Calculated properties

crystal; symmetry; system; method; remark; result; experiment
Ca2Ga3Zn; Cm, #8; -; r2SCAN+D3(BJ); -; N(E) within ~0.2 eV of E_F 0.297 states/eV per atom; -
BaO5SiZr; C2/c, #15; -; HSE; -; "hole conductivity effective mass (directional harmonic mean) 1.983 m_e; frequency of the highest optical mode at Γ in the computed cell 940.2 cm-1"; -
LuNaO2; I41/amd, #141; -; HSE; -; theoretical smallest valence-to-conduction band gap at the same k-point 5.731 eV; -
magnesium telluride; P3m1, #156; -; GGA-PBEsol; -; V/N 33 Å3/atom; MgTe (P63mc): volume 32.42 Å³/atom (diffraction)
Pb3S2Se2Sn; Cmmm, #65; -; r2SCAN+SOC; -; V/N 27 Å3/atom; -
KRhTe2; P-3m1, #164; -; GGA-PBEsol; -; lowest optical-branch frequency at the BZ center (negative for an imaginary mode) 89.44 cm-1; -
CsTlSe; P4/nmm; -; HSE; -; "theoretical density 5.837 g/cm³; average nearest-neighbor distance 3.401 angstrom; a-axis length 5.240 angstrom; cell parameter along the c axis 8.627 angstrom; mean bond length between the Tl site and its 4 nearest neighbours 3.275 angstrom"; -
ISeY; Pmmn, #59; -; HSE06+D3; -; theoretical smallest valence-to-conduction band gap at the same k-point 3.178 eV; -
hexagonal close-packed ruthenium metal; -; [1-100] axis strained uniaxially by +1%; PET-MAD-S 1.6 (machine-learned potential); -; "energy difference ΔE with respect to the unstrained lattice 1.599 meV per atom; longitudinal stress in uniaxial tension (+) or compression (−) 3.836 GPa"; -
PdTa3; Cmmm, #65; -; GGA-PBEsol; -; "N(E) within ~0.2 eV of E_F 0.929 states/eV per atom; average band velocity magnitude at E_F 4.151 10⁵ m/s; shear modulus (VRH average) 66.49 GPa; E_VRH 180.7 GPa; directionally averaged bare plasma frequency 5.797 eV; direction-averaged ρλ 7.894 10⁻¹⁶ Ω m²"; -
2H-TaS2; P63/mmc; -1.5% uniaxial strain along [1-100]; rVV10; -; V/N 20 Å3/atom; unstrained TaS2 (P63/mmc): volume 19.18 Å³/atom (diffraction)
η-N2Ti3; -; 5 GPa; HSE; -; theoretical energy gap 0.0 eV; -
CGeSi6; P3m1, #156; -; HSE; -; N(E) within ~0.2 eV of E_F 0.027 states/eV per atom; -
AlInO6SnSr; R3, #146; -; r²SCAN; -; V/N 14 Å3/atom; -
carbon dioxide; Pna21, #33; -; r²SCAN; -; "shear modulus (VRH average) 140.7 GPa; E_VRH 320.8 GPa; Voigt-Reuss-Hill Poisson ratio ν_VRH 0.141; aggregate compressional wave velocity V_P 10.22 km/s; S-wave velocity of the polycrystalline material 6.609 km/s"; "CO2 (Pa-3): Poisson's ratio 0.26 (80 K), longitudinal speed of sound 2.9 km/s (80 K, sound velocity measurement by Yamashita and Kato), transverse speed of sound 1.65 km/s (80 K, sound velocity measurement by Yamashita and Kato); CO2 (solid, Pa-3): Young's modulus 13.12 GPa (80 K)"
Cd4HgSeTe4; R3m, #160; (0001) biaxial strain, ε = +1.5%; PBEsol+D3(BJ); doubtful: the gap is so narrow that the bands may be crossed or inverted; theoretical smallest valence-to-conduction band gap at the same k-point 0.028 eV; -